DFT results

1. lutetium (space group P63/mmc): DFT (PBE) unit cell dimension a 3.503 angstrom, c-axis lattice parameter 5.470 angstrom, crystallographic density D_x 9.998 g/cm^3, mean nearest-neighbour (NN) spacing 3.401 angstrom, shortest Lu nearest-neighbour distance 3.401 angstrom, distance from lutetium to the furthest atom in its first coordination sphere 3.503 angstrom [measured: a = 3.5, c = 5.5 Å (hcp), density = 9.84 g/cm³ (hexagonal, 298 K)]
2. In8 S1 Se5 Te2, sheet, in-plane uniaxial ε = +1.5%, ⊥ shortest lattice translation: DFT (PBEsol) unit cell dimension a 4.042 angstrom, lattice parameter b 14.21 angstrom, mean nearest-neighbour (NN) spacing 2.651 angstrom, vertical height h between the lowest and highest atoms 5.650 angstrom, shortest S nearest-neighbour distance 2.535 angstrom, distance from sulfur to the furthest atom in its first coordination sphere 2.553 angstrom
3. In1 N2 Sc1 (space group P3m1), external pressure of 3 GPa: DFT (PBEsol) unit cell dimension a 3.521 angstrom, c-axis lattice parameter 5.389 angstrom, crystallographic density D_x 5.389 g/cm^3, mean nearest-neighbour (NN) spacing 2.098 angstrom, shortest N nearest-neighbour distance 2.082 angstrom, distance from nitrogen to the furthest atom in its first coordination sphere 2.166 angstrom
4. Al6 N5 P1 (space group Cm), under biaxial strain of -1% in the (001) plane: DFT (PBE) unit cell dimension a 11.87 angstrom, lattice parameter b 3.208 angstrom, c-axis lattice parameter 7.739 angstrom, crystallographic density D_x 3.061 g/cm^3, mean nearest-neighbour (NN) spacing 1.935 angstrom, shortest P nearest-neighbour distance 2.186 angstrom
5. GaAlO3 (space group Cm): DFT (PBEsol) unit cell dimension a 12.04 angstrom, lattice parameter b 2.984 angstrom, c-axis lattice parameter 5.738 angstrom, crystallographic density D_x 4.804 g/cm^3, mean nearest-neighbour (NN) spacing 1.827 angstrom, β (conventional cell) 103.9 °
6. Fe3 Ni3 O8 (space group Imm2), [001] axis strained uniaxially by -0.8%: DFT (PBEsol) (remark: doubtful) unit cell dimension a 5.622 angstrom, lattice parameter b 5.767 angstrom, c-axis lattice parameter 8.083 angstrom, crystallographic density D_x 5.977 g/cm^3, mean nearest-neighbour (NN) spacing 1.888 angstrom, shortest O nearest-neighbour distance 1.855 angstrom
7. Ge1 Hf2 O8 Si1 (space group I-4), external pressure of 3 GPa: DFT (PBEsol) unit cell dimension a 4.763 angstrom, c-axis lattice parameter 10.35 angstrom, crystallographic density D_x 8.283 g/cm^3, mean nearest-neighbour (NN) spacing 1.781 angstrom, shortest Hf nearest-neighbour distance 2.084 angstrom, distance from hafnium to the furthest atom in its first coordination sphere 2.261 angstrom
8. beta-tridymite silica: DFT (PBE) unit cell dimension a 5.279 angstrom, c-axis lattice parameter 8.616 angstrom, crystallographic density D_x 1.919 g/cm^3, mean nearest-neighbour (NN) spacing 1.616 angstrom [measured: a = 5.01, c = 8.18 Å (α-tridymite, hexagonal cell), density = 2.2 g/cm³ (high tridymite, given as specific gravity)]
9. spinel LiTi2O4: DFT (PBEsol) unit cell dimension a 8.358 angstrom, crystallographic density D_x 3.792 g/cm^3, mean nearest-neighbour (NN) spacing 1.988 angstrom, shortest Li nearest-neighbour distance 1.986 angstrom, distance from lithium to the furthest atom in its first coordination sphere 1.986 angstrom [measured: a = 8.391 Å (diffraction)]
10. Al1 Ga5 N6 (space group R3), under biaxial strain of -2.4% in the (0001) plane: r2SCAN meta-GGA unit cell dimension a 5.365 angstrom, c-axis lattice parameter 15.66 angstrom, crystallographic density D_x 5.864 g/cm^3, mean nearest-neighbour (NN) spacing 1.897 angstrom, shortest Al nearest-neighbour distance 1.862 angstrom, distance from aluminum to the furthest atom in its first coordination sphere 1.892 angstrom
11. rhombohedral FeF3 (space group R-3c), +1.5% biaxial strain in the (0001) plane: DFT (PBE) unit cell dimension a 5.500 angstrom, c-axis lattice parameter 13.42 angstrom, crystallographic density D_x 3.197 g/cm^3, mean nearest-neighbour (NN) spacing 1.947 angstrom, shortest Fe nearest-neighbour distance 1.947 angstrom, distance from iron to the furthest atom in its first coordination sphere 1.947 angstrom [measured: unstrained FeF3 (D0_12, R-3c): a = 5.2, c = 13.323 Å, density = 3.52 g/cm³]
12. Ti1 W6 (space group Fmmm): DFT (PBEsol) unit cell dimension a 3.149 angstrom, lattice parameter b 4.474 angstrom, c-axis lattice parameter 31.19 angstrom, crystallographic density D_x 17.40 g/cm^3, mean nearest-neighbour (NN) spacing 2.723 angstrom, shortest W nearest-neighbour distance 2.717 angstrom